Calculated properties

According to r2SCAN, the (11-20) surface plane of rhombohedral Sc4Cu2ZnAl (R-3m) (slab thickness = 4.6 Å) has a γ_surf of 1.39 J/m².
According to PBEsol+DMFT, tetragonal VNiGa (I4mm) has a calculated energy gap of 0.00 eV.
At the r2SCAN level, a thin film exposing the (110) face of HfAuCuIn (about 9 Å thick, with nickel in place of the outermost copper) shows an E_vac − EF of 4.36 eV.
According to PBEsol, the (11-20) surface plane of rhombohedral NaLuSe2 (R-3m) (slab thickness = 4.0 Å) has an EA of 3.06 eV.
According to HSE12, Pb at the Sb position in a sheet of GeSbTe3 (on 1 of 8 sublattice sites) has an electronic density of states near the Fermi level (within about 0.4 eV) of 0.406 states/eV per atom.
At the r2SCAN level, rhombohedral RuRh2Co (R-3m) shows an electronic density of states near the Fermi level (within about 0.2 eV) of 1.113 states/eV per atom, a mean Fermi velocity ⟨vF⟩ of 4.478 10⁵ m/s, a spin polarisation of the electronic states near the Fermi level of -19.29 %, a modulus of rigidity (Hill average) of 86.41 GPa, a VRH Young's modulus of 233.5 GPa and a c11 of 485.9 GPa.
At the PBEsol level, a neutral Ga vacancy (site 3 of 5) in monoclinic ordered In0.125Ga0.625Al0.25P (Pm) (32 atoms per supercell, pure elements as reference) shows an E_form of 4.21 eV.
At the HSE06 level, P at the Zn position in β-zinc molybdate (on 1 of 4 sublattice sites) shows a ΔE_sub of 0.28 eV.
According to HSE06, the (100) surface plane of tetragonal BaPdGe3 (I4mm) (slab thickness = 4.5 Å) has a calculated energy gap of 0.00 eV.
According to HISS, the (010) surface plane of monoclinic Mg2AgInSe4 (Cm) (slab thickness = 4.3 Å) has a calculated energy gap of 3.18 eV.
At the SevenNet-l3i5 (machine-learned potential) level, Zr2Pd2AlSb (I-42d) shows a compression modulus of 126 GPa.
At the mTASK level, a 2D sheet of tetragonal LaOAt (P4/nmm) (2L) shows an EA of 1.70 eV.
At the PBEsol level, the (001) surface plane of monoclinic Pt3AgCu8 (C2/m) (slab thickness = 12.8 Å) shows a calculated energy gap of 0.00 eV.
At the OFR2 level, orthorhombic ordered Ta0.5Nb0.5Mo (Cmm2) shows a calculated energy gap of 0.00 eV.
According to PBEsol, D019 MoCo3 (P63/mmc) has a length of lattice vector a of 5.035 angstrom and a cell length c of 4.029 angstrom. In experiments on it, a = 5.125, c = 4.113 Å (quoted from experiment).
According to r2SCAN, the (110) surface plane of tetragonal TiNi4Al5 (P4/mmm) (slab thickness = 4.0 Å) has an avg. NN distance rNN of 2.448 angstrom, a distance between the top and bottom atomic planes of the slab of 2.309 angstrom and a smallest interatomic separation of 2.402 angstrom.
At the r2SCAN+D3(BJ)-ATM+SOC level, tetragonal SrLa5In4 (P4/mmm) shows an electronic density of states near the Fermi level (within about 0.2 eV) of 0.800 states/eV per atom.
According to HSE06, orthorhombic Al2InSb3 (Cmc21) has a calculated energy gap of 1.33 eV.
According to r2SCAN+SOC, the (100) surface of Pd3Au (I4/mmm) (3.9 Å film) (remark: doubtful: it includes the strain energy of another functional's geometry) has a γ_surf of 1.66 J/m².
According to WC, Ge at the In position in rhombohedral ScInMn2O6 (R3) (on 1 of 4 sublattice sites) has a total magnetization of the cell of 33 μB and a largest single-site spin moment (m_max) of 4.281 μB.
At the PBEsol level, Au2Ag2GaSn7 (Cm) (close pair) shows a minimum Ga–Ga separation of 3.274 angstrom.
At the HISS level, Y at the La position (14-fold site) in rhombohedral La3Ir2 (R-3) (on 1 of 18 sublattice sites) shows an electronic density of states near the Fermi level (within about 0.4 eV) of 0.620 states/eV per atom.
According to r2SCAN, Pt at the Ni position in cubic Ti2Ni (Fd-3m) (on 1 of 8 sublattice sites) has a ΔE_sub of -1.49 eV.
According to r2SCAN, tetragonal HfPd4Au4 (I4/mmm) has an electronic density of states near the Fermi level (within about 0.2 eV) of 0.213 states/eV per atom.
According to HSE06, orthorhombic WVO4 (Pmn21) has an electronic density of states near the Fermi level (within about 0.4 eV) of 0.108 states/eV per atom, a spin polarisation of the electronic states near the Fermi level of 32.52 % and a largest single-site spin moment (m_max) of 1.517 μB.
At the LDA level, a neutral C interstitial defect in orthorhombic TiIrGe (Pnma) (supercell of 24 atoms) shows an electronic density of states near the Fermi level (within about 0.4 eV) of 0.619 states/eV per atom.
At the rMS-RPBEl level, orthorhombic MnFe4 (Fmmm) shows a total magnetic moment per atom of 1.90 Bohr magnetons per atom.
At the MS1 level, the (010) surface of TlF (Pmmn) (17.8 Å film) (remark: doubtful: it includes the strain energy of another functional's geometry) shows a γ_surf of 0.15 J/m².
At the PBEsol level, triclinic Rb6In5GeAs6 (P-1) (mid pair) (remark: doubtful) shows an E_int of the pair (< 0 for attraction) of 0.005 eV.
At the r2SCAN+D3(BJ)-ATM level, monoclinic CuAl2Se3I (Cm) shows an electron effective mass of 0.21 m_0.
According to r2SCAN, the (110) surface plane of orthorhombic MgCoAs (Pnma) (slab thickness = 10.1 Å) (remark: doubtful) has an avg. NN distance rNN of 2.424 angstrom, a distance between the top and bottom atomic planes of the slab of 9.993 angstrom and a smallest interatomic separation of 2.223 angstrom.
At the r2SCAN level, a neutral Ge-on-Sn antisite (next to 4 Ge) in monoclinic ordered Sn0.1875Ge0.75Si0.0625 (Pm) (supercell of 32 atoms) shows a calculated highest occupied to lowest unoccupied eigenvalue gap of 0.000 eV.